First-principles data

Compound & Space group & System & Functional & Average volume per atom [Å³/atom] & experiment \\
\hline
CeGd2In3 & P4/mmm & - & PBEsol & 25.7 & - \\
MnSrSeO6 & P312 & - & TM & 12.6 & - \\
Zn2SeTe & R3m & R3m order with 38% unlike pairs & PET-OMat-S (machine-learned potential) & 26.6 & - \\
AlTlPo2 & I4/mcm & +4.5% biaxial strain in the (001) plane & HSE06 & 36.1 & - \\
In2Ga2PSb3 & P3m1 & - & LDA & 28.9 & - \\
Cu4Lu3YC4 & Fmm2 & - & r²SCAN+D3(BJ) & 14.8 & - \\
C2ZnN2 & I-42d & - & PET-OMat-S+D3(BJ) (machine-learned potential) & 20.8 & - \\
Hf6C & P-31m & - & PET-OMAD-S (machine-learned potential) & 19.5 & - \\
Cu5Ge & C2/m & - & r²SCAN & 12.1 & - \\
R-Nb2O5 & C2/m & +2% biaxial strain in the (010) plane & MACE-MPA-0+D3(BJ) (machine-learned potential) & 14.8 & unstrained Nb2O5 (C2/m): volume = 14.64 Å³/atom (diffraction) \\
VGe2 & Fddd & - & OFR2 & 14.4 & - \\
Mg5S2SeTe2 & Cm & - & PBEsol & 27.1 & - \\